Calculated properties

Au2 Ir1 Mg3 (space group P4/mmm, tetragonal) was studied in PBEsol, where its compression modulus equals 110 GPa.

Within rigid-ion Morse (force field), O3 Sr1 Zr1 (space group R3̄, rhombohedral) is found to have a compression modulus of 115 GPa. In experiments on O3 Sr1 Zr1 (Pnma), the bulk modulus is 157 GPa (powder, quoted from McKnight et al. and Knight and Bull).

Re5Si (space group Cmmm) (on the lattice of Re5Ga) was studied in SevenNet-l3i5 (machine-learned potential), where its compression modulus equals 274 GPa.

Within HSE06, Cs2CdF4 (space group I4/mmm) (on the lattice of Cs2MnF4) is found to have a compression modulus of 51 GPa.

ordered In₀.₅Ga₀.₅Cl₃ (space group C2, monoclinic) (at the lattice parameters of InAlCl₆) was studied in HSE06+D3, where its compression modulus equals 16 GPa.

Within PET-OMat-S (machine-learned potential), Ag3 Ni1 Pt2 (space group C2/m, monoclinic) (at the lattice parameters of Pt₂NiCu₃) is found to have a compression modulus of 381 GPa.

Within PET-OMat-S (machine-learned potential), Co3 Ir1 Nb2 (space group R3̄m, rhombohedral) is found to have a compression modulus of 230 GPa.

Ag1 La1 Zn2 (space group Fm3̄m, cubic) was studied in MACE-MPA-0 (machine-learned potential), where its compression modulus equals 63 GPa.

Al1 Au1 B2 V4 (space group P6̄m2, hexagonal) (at the lattice parameters of V₄AuAlC₂) was studied in PBEsol, where its compression modulus equals 215 GPa.

C10H7P3 (space group P-1) was studied in rVV10, where its compression modulus equals 12 GPa.

Within MACE-MPA-0 (machine-learned potential), Cu3VSe2Te2 (space group R3m) is found to have a compression modulus of 28 GPa.

Within PET-OMAD-S (machine-learned potential), Ge2PbS3 (space group P-3m1) is found to have a compression modulus of 64 GPa.

NaAg2ScCl6 (space group R3) was studied in PBEsol, where its compression modulus equals 35 GPa.

Nb4 Ni3 (space group P6/mmm, hexagonal) (at the lattice parameters of Nb₄Au₃) was studied in HSE06, where its compression modulus equals 74 GPa.

In1 Ti2 (space group Cmcm, orthorhombic) was studied in MACE-MPA-0 (machine-learned potential), where its compression modulus equals 102 GPa.

Within SevenNet-0 (machine-learned potential), Ta2NbWCo8 (space group P-4m2) is found to have a compression modulus of 221 GPa.